Q: What does mBEEF give for phosphorus incorporated on the sulfur sublattice (P_S) (site 4 of 4) in Pb6S4SeTe (space group Cm) (1/12 substitution)?
A: The calculated widest gap near the Fermi level is 1.048 eV and the calculated gap between filled and empty levels is 0.000 eV.

Task: estimate the DFT-LDA result for a neutral Se vacancy (next to 3 In and 1 Zn) in Zn3In2Se6 (space group P3m1) (33-atom cell).
Answer: calculated widest gap near the Fermi level 0.412 eV and calculated gap between filled and empty levels 0.412 eV

Q: What does HSE give for a neutral nickel antisite on the cobalt site (Ni_Co) in Co2NiRb2S4 (space group Fmmm) (36-atom supercell)?
A: The calculated widest gap near the Fermi level is 2.059 eV, the calculated gap between filled and empty levels is 2.059 eV, the net spin moment of the cell is 7 μB and the largest spin moment on one atom is 1.074 μB.

Task: estimate the HSE result for cesium incorporated on the potassium sublattice (Cs_K) (site 2 of 2) in Cl6K2NaSb (space group R3) (1/8 substitution).
Answer: calculated widest gap near the Fermi level 4.129 eV and calculated gap between filled and empty levels 4.129 eV

Task: estimate the PBEsol+D3(BJ) result for phosphorus incorporated on the tellurium sublattice (P_Te) in Cd2HgSeTe2 (space group C2) (1/8 substitution).
Answer: calculated widest gap near the Fermi level 0.289 eV and calculated gap between filled and empty levels 0.000 eV

Q: What does HSE give for a neutral aluminum antisite on the phosphorus site (Al_P) in Al4As3P (space group Pm) (32-atom supercell)?
A: The calculated widest gap near the Fermi level is 0.838 eV, the calculated gap between filled and empty levels is 0.586 eV, the net spin moment of the cell is 2 μB and the largest spin moment on one atom is 0.166 μB.

Q: What does TM give for silicon incorporated on the germanium sublattice (Si_Ge) in GeInN3Zn (space group P2_1) (1/6 substitution)?
A: The calculated widest gap near the Fermi level is 1.043 eV and the calculated gap between filled and empty levels is 1.043 eV.

Q: What does GGA-PBEsol give for a neutral missing iodine atom (v_I) in a sheet of CdI2 (36-atom supercell)?
A: The calculated widest gap near the Fermi level is 2.355 eV and the calculated gap between filled and empty levels is 0.000 eV.

Task: estimate the mBEEF result for zirconium incorporated on the niobium sublattice (Zr_Nb) in sulvanite Cu3NbTe4 (space group P-43m) (1/4 substitution).
Answer: calculated widest gap near the Fermi level 1.081 eV and calculated gap between filled and empty levels 0.000 eV

Q: What does WC give for platinum incorporated on the calcium sublattice (Pt_Ca) in rock salt CaO (space group Fm-3m) (1/16 substitution) (remark: doubtful)?
A: The calculated widest gap near the Fermi level is 1.037 eV.
When undoped CaO (rocksalt, Fm-3m) is measured, the band gap is 6.9 eV.

Task: estimate the HLE17 result for iridium incorporated on the lead sublattice (Ir_Pb) in beta-OPb (space group Pbcm) (1/16 substitution).
Answer: calculated widest gap near the Fermi level 0.843 eV and calculated gap between filled and empty levels 0.843 eV
Experimentally, undoped OPb (Pbcm) has a band gap of 2.7 eV (at an unstated temperature).

Q: What does HSE give for Y3Sc2In2N7 (space group Imm2)?
A: The calculated widest gap near the Fermi level is 1.738 eV and the calculated gap between filled and empty levels is 1.738 eV.

Task: estimate the HSE result for a neutral zinc interstitial (Zn_i) in I3SbZn3 (space group Pm) (28-atom supercell).
Answer: calculated widest gap near the Fermi level 2.074 eV and calculated gap between filled and empty levels 2.074 eV

Q: What does HSE12s give for a neutral Pb vacancy (site 2 of 3) in Pb5SnSe6 (space group P-3m1) (36-atom cell) (remark: doubtful: a hybrid seldom loses a moment, so this one has probably kept a false state from its start)?
A: The calculated widest gap near the Fermi level is 0.672 eV, the net spin moment of the cell is 0.000 μB and the largest spin moment on one atom is 0.000 μB.

Task: estimate the GGA-PBEsol result for a neutral aluminum antisite on the gold site (Al_Au) in AlAuHf (space group F-43m) (48-atom supercell) (remark: doubtful: the moment doesn't fit the electron count, so bands are partly filled on this k-mesh).
Answer: calculated widest gap near the Fermi level 0.384 eV and calculated gap between filled and empty levels 0.000 eV

Q: What does DFT-LDA give for copper incorporated on the germanium sublattice (Cu_Ge) in ilmenite-type GeO3Zn (space group R-3) (1/8 substitution)?
A: The calculated widest gap near the Fermi level is 1.356 eV and the calculated gap between filled and empty levels is 0.000 eV.